DFT results

* IrI₂Br₂ (P-1, no. 2): r²SCAN+rVV10 average volume per atom 30 Å³/atom
* NiPd₂F₆ (Pnnm, no. 58): r²SCAN+U average volume per atom 13 Å³/atom
* Na₅AlS₄ (Pmc2₁, no. 26), no spin: r²SCAN+rVV10 average volume per atom 22 Å³/atom
* Cr₂Ge (Pmmn, no. 59): r2SCAN meta-GGA average volume per atom 15 Å³/atom
* TiSeF8 (Pna21): r²SCAN+rVV10 average volume per atom 14 Å³/atom
* Ba₃Zn₃Sc₂S₉ (C2/c, no. 15), no spin: r2SCAN meta-GGA average volume per atom 24 Å³/atom
* Ta₃VNi₈Ga₄ (Pm-3m, no. 221): r2SCAN meta-GGA average volume per atom 13 Å³/atom
* CaAg₂VO₄ (P-1, no. 2): r²SCAN+U average volume per atom 16 Å³/atom
* NdNi2SbO6 (P212121): r²SCAN+U+rVV10 average volume per atom 12 Å³/atom
* La2Yb2Te5 (P21/m): r²SCAN+rVV10 average volume per atom 33 Å³/atom
* Ca₂MoO₅ (P2₁/c, no. 14), no spin: r2SCAN meta-GGA average volume per atom 13 Å³/atom
* PdIn₂GeTe₅ (P6₃/mmc, no. 194): r²SCAN+rVV10 average volume per atom 33 Å³/atom
* Ti3CrC (P21/m): r2SCAN meta-GGA average volume per atom 14 Å³/atom
* Ti3RuGa2Ge3 (P21): r2SCAN meta-GGA average volume per atom 17 Å³/atom
* CsAu (P-43n): r2SCAN meta-GGA average volume per atom 40 Å³/atom [measured: CsAu (Pm-3m): volume 38.71 Å³/atom (diffraction)]
* Cu₃Nb₂N₃S (P3m1, no. 156): r²SCAN+rVV10 average volume per atom 13 Å³/atom
* MgZn3O4 (I4/mmm): r2SCAN meta-GGA average volume per atom 10 Å³/atom
* Ni2ZrO5 (Pnnm): r²SCAN+U average volume per atom 10 Å³/atom
* SrIn₂GeO₆ (Iba2, no. 45): r2SCAN meta-GGA average volume per atom 14 Å³/atom
* VMn2 (P-3m1): r2SCAN meta-GGA average volume per atom 14 Å³/atom
* Mn5Pd2Au (P4/mmm): r2SCAN meta-GGA average volume per atom 15 Å³/atom
* BiGaO₂ (P1, no. 1): r²SCAN+rVV10 average volume per atom 15 Å³/atom
* CaBi2O4 (C2/m): r²SCAN+rVV10 average volume per atom 17 Å³/atom
* BaAcZrNbON4 (P4mm): r2SCAN meta-GGA average volume per atom 16 Å³/atom